Compound & Space group & Case & Method & Remark & Result & measured \\
\hline
Co1 Pd1 Rh2 Sc4 & C2/m & - & r²SCAN & - & density of states within about 0.4 eV of the Fermi level 0.550 states/eV per atom & - \\
Zn2HfO4 & Pbam & (010) surface, 9.6 Å film & SevenNet-0 (machine-learned potential) & - & surface energy 0.39 J/m² & - \\
PtTiNb2S8 & P3m1 & neutral Pt-on-S antisite (site 5 of 8), 36-atom cell, from the pure elements & r2SCAN+D3(BJ) & - & formation energy 2.38 eV & - \\
Al2 Co3 Ti1 & P4/mmm & - & OFR2 & doubtful: it includes the strain energy of another functional's geometry & formation energy -0.57 eV per atom & - \\
Pt1 Sr1 Zn1 & P4/nmm & neutral antisite Sr on the Zn sublattice (SrZn), 24-site supercell & GGA-PBEsol & - & density of states within about 0.4 eV of the Fermi level 0.372 states/eV per atom & - \\
Au5Ag6Cu & Immm & neutral Au vacancy (site 3 of 3), 36-atom cell, from the pure elements & optPBE-vdW & doubtful: it includes the strain energy of another functional's geometry & formation energy 0.81 eV & - \\
Mg2CuAlSe4 & I-42m & Na substituting for Mg, 1 in 8 & HSE & doubtful: it includes the strain energy of another functional's geometry & substitution energy 2.27 eV & - \\
Pt1 Sc1 Sn1 & P6$_3$mc & - & HSE & doubtful: it includes the strain energy of another functional's geometry & formation energy -1.11 eV per atom & - \\
Cd2HgZnTe4 & Pmm2 & neutral Zn vacancy, 32-atom cell, from the pure elements & HSE & doubtful: it includes the strain energy of another functional's geometry & formation energy 2.90 eV & - \\
Cu2 In3 Y3 & P-62m & (10-10) face, 12.9-Å-thick slab & LDA & - & work function 3.66 eV & - \\
Bi2 Cs3 K2 Li1 & R-3m & - & GGA-PBEsol & doubtful & mean electronic relative permittivity 8.048; long-wavelength refractive index (mean over directions) 2.837 & - \\
In1 Ni2 Zr2 & Cmmm & - & GGA-PBEsol & - & volume 17.2 Å³ per atom & - \\
Fe7Ga3 & C2/m & (110) surface, 10.5 Å film & HSE & - & work function 4.07 eV & - \\
perovskite YGaO3 & Pnma & Ti substituting for Y, 1 in 8 & r²SCAN & - & calculated gap between filled and empty levels 0.930 eV & - \\
Sn1 Te2 Zn1 & - & neutral vacant Te site (VTe) (next to 3 Zn) in a sheet, 36-site supercell & HSE & doubtful & ionization energy 4.82 eV & - \\
As1 Ge1 Y2 & Cmcm & (001) face, 4.0-Å-thick slab & r²SCAN & - & mean distance to the nearest neighbour 2.741 Å; distance between the film's outermost nuclei 2.310 Å; shortest distance between two atoms 2.615 Å & - \\
Ba2MgSn6 & P-3m1 & (11-20) surface, 13.9 Å film & r²SCAN & - & surface energy 0.52 J/m² & - \\
Mg3HfCo8 & P3m1 & neutral Mg-on-Co antisite (site 3 of 4), 36-atom cell, from the pure elements & GGA-PBEsol & - & formation energy 1.03 eV & - \\
ilmenite-type MgGeO$_3$ & - & Pb at the Mg position (PbMg), on 1 of 8 sublattice sites & GGA-PBEsol & - & calculated widest gap near the Fermi level 2.127 eV; calculated gap between filled and empty levels 2.127 eV & undoped MgGeO3 (Pbca): optical gap = 5.68 eV (polycrystal, 295 K, diffuse reflectance) \\
rhombohedral Sb & R-3m & substitutional Sc impurity (ScSb), 3.12% Sc doping & r2SCAN+SOC & - & density of states within about 0.4 eV of the Fermi level 0.193 states/eV per atom & - \\
AgAlO2 & P63/mmc & - & r²SCAN & - & lattice constant a 2.879 Å; lattice constant c 12.25 Å; density 6.299 g/cm³; mean distance to the nearest neighbour 1.965 Å; mean distance from Ag to its 2 nearest neighbours 2.110 Å & a = 2.896, c = 12.219 Å (structure determination) \\
In1 Te1 & R-3m & - & vdW-DF2 & - & volume 41.6 Å³ per atom & In1 Te1 (Fm-3m): volume = 29.22 Å³/atom (diffraction) \\
cubic perovskite SrFeO$_3$ & Pm-3m & neutral vacant Fe site (VFe), 35-site supercell & GGA-PBEsol & - & density of states within about 0.4 eV of the Fermi level 0.213 states/eV per atom; spin polarisation near the Fermi level -17.37 %; net spin moment of the cell 19.96 μB; largest spin moment on one atom 2.379 μB & - \\
Cd3 Hg2 Te6 Zn1 & P1 & neutral vacant Te site (VTe) (site 1 of 6), 36-atom supercell, referenced to the pure elements & GGA-PBEsol & - & formation energy 1.83 eV & - \\
CaSbO4 & P-1 & - & r²SCAN & - & electron effective mass 0.78 electron masses & - \\
Ge1 Mg1 Yb1 & Pnma & (100) face, 3.6-Å-thick slab & SevenNet-l3i5 (machine-learned potential) & - & surface energy 0.72 J/m² & - \\
Fe5 Ni1 Pd1 Pt3 & P4mm & (110) face, 5.6-Å-thick slab & HSE & - & density of states within about 0.2 eV of the Fermi level 0.350 states/eV per atom; spin polarisation near the Fermi level -30.22 %; largest spin moment on one atom 3.553 μB & - \\
Cl6 K2 Sb1 Tl1 & R3 & neutral vacant Cl site (VCl) (site 1 of 2), 30-atom supercell, referenced to the pure elements & BLYP & - & formation energy 2.66 eV & - \\
rock-salt MgSe & Fm-3m & Au at the Mg position (AuMg), on 1 of 16 sublattice sites & PET-OMAD-S (machine-learned potential) & - & substitution energy 3.68 eV & - \\
Co3 Mo4 & P6/mmm & - & r²SCAN & - & density of states within about 0.4 eV of the Fermi level 1.028 states/eV per atom & - \\
Ge3 O8 Sn1 & C2 & Al at the Ge position (AlGe) (site 2 of 2), on 1 of 6 sublattice sites & GGA-PBEsol & - & substitution energy -0.75 eV & - \\
Co2Al5 & P63/mmc & neutral Co vacancy (6-fold site), 28-atom cell, Co-rich & GGA-PBEsol & - & formation energy 1.66 eV & - \\